zinc-blende SiGe, uniaxially strained by +2% along [111], zero transverse strain by GFN1-xTB (tight binding) (remark: without LO-TO splitting) -> top optical phonon 324 cm-1; vs experiment: Si0.5Ge0.5 (diamond-type random alloy, Fd-3m): highest zone-centre phonon 490 cm⁻¹ (film, 300 K, Raman scattering)
MgZnCl4 in C2/m, -0.8% biaxial strain in the (100) plane by HSE06@PBE -> calculated band gap 5.9 eV